First-principles data

- ZrSnF6 [Cmme]: r2SCAN+rVV10 mean atomic volume 14 Å³/atom; vs experiment: ZrSnF6 (P2/c): volume = 13.83 Å³/atom (295 K, diffraction)
- TlFe2Br6Cl2 [P-3]: r2SCAN+U+rVV10 mean atomic volume 34 Å³/atom
- Y(TeO3)Br [Pnma]: r²SCAN mean atomic volume 20 Å³/atom
- C12H16N2O4S [C2]: r2SCAN+rVV10 mean atomic volume 9 Å³/atom
- SrCa2NpN4 [Imma]: r²SCAN mean atomic volume 16 Å³/atom
- Y6IrIn2 [Amm2]: r²SCAN mean atomic volume 28 Å³/atom
- CsScGeCl6 [P312]: r2SCAN+rVV10 mean atomic volume 33 Å³/atom
- Sr2Sn3Ge [Pmm2]: r²SCAN mean atomic volume 32 Å³/atom
- CrPuS3 [Pnma]: r²SCAN mean atomic volume 19 Å³/atom
- MgNiP2O7 [P2_1/c]: r2SCAN+U mean atomic volume 11 Å³/atom
- AcCoPaO5 [C2/c]: r2SCAN+U mean atomic volume 16 Å³/atom
- Ba2Ag4Zn3Sn [P-4m2]: r²SCAN mean atomic volume 24 Å³/atom
- CdSb2Se4 [C2/m]: r2SCAN+rVV10 mean atomic volume 28 Å³/atom
- ScNi2In [Pmma]: r²SCAN mean atomic volume 16 Å³/atom
- MoNi3Pt4 [I4/mmm]: r²SCAN mean atomic volume 14 Å³/atom
- LaPtZn4 [Pmma]: r²SCAN mean atomic volume 19 Å³/atom
- GaAl [C2/m]: r²SCAN mean atomic volume 17 Å³/atom
- TlAgCeCl6 [P-31c]: r2SCAN+rVV10 mean atomic volume 31 Å³/atom
- CaMg3Zn [P2_1/m]: r²SCAN mean atomic volume 24 Å³/atom
- Sr2TbPaP4 [P2/m]: r2SCAN+rVV10 mean atomic volume 26 Å³/atom
- K3Ce3CdS8 [C2/m]: r2SCAN+rVV10 mean atomic volume 28 Å³/atom
- Hf2Co5GaB2 [P4/mbm]: r²SCAN mean atomic volume 11 Å³/atom
- La3Cu2Ga9 [Immm]: r²SCAN mean atomic volume 20 Å³/atom
- NaNiPuSe3 [Cmcm]: r²SCAN mean atomic volume 24 Å³/atom
- Cs2ZnP2Se6 [P-1]: r2SCAN+rVV10 mean atomic volume 30 Å³/atom
- Tl4Pu3TiS8 [R-3m]: r2SCAN+rVV10 mean atomic volume 25 Å³/atom
- Ca4RhAg3 [R-3m]: r²SCAN mean atomic volume 24 Å³/atom
- C36H26Cl2N2O8 [P-1]: r2SCAN+rVV10 mean atomic volume 10 Å³/atom
- Cr3PtB3 [Cmcm]: r²SCAN mean atomic volume 10 Å³/atom
- CaAl2Si2 [P6_3/mmc]: r²SCAN mean atomic volume 21 Å³/atom; vs experiment: CaAl2Si2 (P-3m1): volume = 21.11 Å³/atom (diffraction)
- NiRh4Pt3 [I4/mmm]: r²SCAN mean atomic volume 14 Å³/atom
- PdAu2Bi [F-43m]: r²SCAN mean atomic volume 19 Å³/atom